First-principles data

Task: estimate the HSE06 result for CsHSe (010) (P2$_1$/m, #11) (11.1 Å film).
Answer: valence band maximum below the vacuum level 4.92 eV

Q: What does r²SCAN give for the (010) surface of ScIn2N3 (Immm) (7.0 Å film)?
A: The conduction band minimum below the vacuum level is 3.33 eV.

Q: What does PBEsol give for a neutral Ga vacancy (13-fold site) in LaRh2NiGa4 (R-3m) (32-atom cell)?
A: The density of states within about 0.4 eV of the Fermi energy is 0.460 states/eV per atom.

Task: estimate the r²SCAN result for ZnPtBa (11$\bar{2}$0) (P$\bar{6}$m2, #187) (17.5 Å film).
Answer: average nearest-neighbor distance ⟨d$_{NN}$⟩ 2.777 Å, extent of the slab's atomic coordinates along the surface normal 15.52 Å and shortest interatomic distance d$_{min}$ 2.455 Å

Q: What does vdW-DF2 give for cobalt sulfarsenide (CoAsS) (Pmn2$_1$, #31)?
A: The density of states within about 0.2 eV of the Fermi energy is 0.070 states/eV per atom.

Q: What does PBEsol give for AgSr$_2$ (100) (Pnma, #62) (8.8 Å film)?
A: The surface energy σ is 0.49 J m-2.

Q: What does WC give for rocksalt plutonium monobismuthide (remark: not the ground state)?
A: The density of states within about 0.2 eV of the Fermi energy is 4.748 states/eV per atom, the mean carrier speed at the Fermi energy is 0.674 10⁵ m/s, the spin polarization around the Fermi energy is 94.85 % and the largest local spin magnetic moment μ$_{spin}$ is 4.942 μ_B.
In the lab, it shows an ordered moment of 0.5 μB (for Pu).

Task: estimate the OFR2 result for neutral gallium on the tellurium site (next to 1 Ga and 5 In) in ordered In$_{0.625}$Ga$_{0.375}$Te (I4/mmm, #139) (32-atom cell).
Answer: density of states within about 0.4 eV of the Fermi energy 0.387 states/eV per atom

Task: estimate the HSE06 result for magnesium incorporated on the nickel sublattice in δ-Ni$_2$Al$_3$ (P$\bar{3}$m1, #164) (1 in 12).
Answer: density of states within about 0.4 eV of the Fermi energy 0.207 states/eV per atom

Q: What does LDA give for Ag$_3$Au$_4$ (010) (Immm, #71) (10.2 Å film) (remark: doubtful: it includes the strain energy of another functional's geometry)?
A: The surface energy σ is 1.54 J m-2.

Task: estimate the r²SCAN+D4 result for Ag2AsSe3 (Imm2).
Answer: formation energy per atom -0.09 eV per atom

Q: What does r²SCAN give for aluminum incorporated on the boron sublattice (3-fold site) in Ti$_3$B$_4$ (C2/m, #12) (1 in 20)?
A: The cell length a is 4.498 Å, the unit-cell edge length b is 13.88 Å, the lattice constant c is 3.069 Å, the ⟨d⟩ from the doped site to its 3 NNs is 2.000 Å and the change in average atomic volume is 3.442 %.

Q: What does mBEEF give for Ti substituting for Zn (site 2 of 2) in Zn3V2O8 (Cmce) (1 in 6)?
A: The cell spin magnetic moment is 2 μ_B and the largest local spin magnetic moment μ$_{spin}$ is 0.880 μ_B.

Task: estimate the r²SCAN+rVV10 result for NbCoGe$_2$ (100) (P4/nmm, #129) (12.9 Å film).
Answer: density of states within about 0.2 eV of the Fermi energy 0.533 states/eV per atom

Q: What does WC give for InAlCoZr$_3$Hf$_3$ (P$\bar{6}$, #174) (remark: doubtful: it includes the strain energy of another functional's geometry)?
A: The mixing energy relative to Hf$_3$Zr$_3$CoIn$_2$ and Hf$_3$Zr$_3$CoAl$_2$ in the P$\bar{6}$2m structure is 0.037 meV per atom.

Q: What does PBEsol give for the (010) surface of CoTiRhSe4 (Cm) (3.5 Å film)?
A: The valence band maximum below the vacuum level is 4.89 eV.

Q: What does r²SCAN give for cobalt incorporated on the platinum sublattice in PtPdGe (I$\bar{4}$m2, #119) (25% Co)?
A: The cell length a is 4.025 Å, the lattice constant c is 5.913 Å, the ⟨d⟩ from the doped site to its 10 NNs is 2.698 Å and the change in average atomic volume is -3.184 %.

Task: estimate the r²SCAN+SOC result for P substituting for C (site 1 of 4) in Ge7Si5C4 (P1) (1 in 8) (remark: doubtful: it includes the strain energy of another functional's geometry).
Answer: energy of substitution -1.21 eV

Task: estimate the HSE06 result for neutral aluminum on the sulfur site in AlZr$_3$S (Cmcm, #63) (30-atom cell, from the pure elements) (remark: doubtful: it includes the strain energy of another functional's geometry).
Answer: formation energy 4.95 eV

Q: What does r²SCAN+SOC give for AgZrHf (I4mm, #107)?
A: The density of states within about 0.2 eV of the Fermi energy is 0.434 states/eV per atom and the mean carrier speed at the Fermi energy is 4.522 10⁵ m/s.

Q: What does r²SCAN give for a neutral gallium-site vacancy in Ga$_3$IrTa$_2$ (P6$_3$/mmc, #194) (36-atom cell) (remark: doubtful: the average over energy may be far from the value at the Fermi level itself, and can even change the other way)?
A: The density of states within about 0.4 eV of the Fermi energy is 0.497 states/eV per atom.

Task: estimate the HSEsol result for L12 AlPt$_3$.
Answer: density of states within about 0.4 eV of the Fermi energy 0.478 states/eV per atom

Q: What does HSE12s give for a neutral protactinium-site vacancy in protactinium diphosphide (PaP$_2$) (P4/nmm, #129) (24-atom cell)?
A: The density of states within about 0.4 eV of the Fermi energy is 0.319 states/eV per atom.

Task: estimate the HISS result for Rh$_4$Ir$_5$ (010) (Immm, #71) (8.1 Å film).
Answer: computed energy band gap 0.00 eV